CsClO3 (space group R3m) by DFT (r2SCAN) => refractive indices for light polarised (across c) 1.594, refractive indices for light polarised (along c) 1.492 [experiment: refractive index = 1.587 (powder, at 589 nm, in the basal plane, grain immersion in white light), refractive index = 1.508 (powder, at 589 nm, along c, grain immersion in white light)]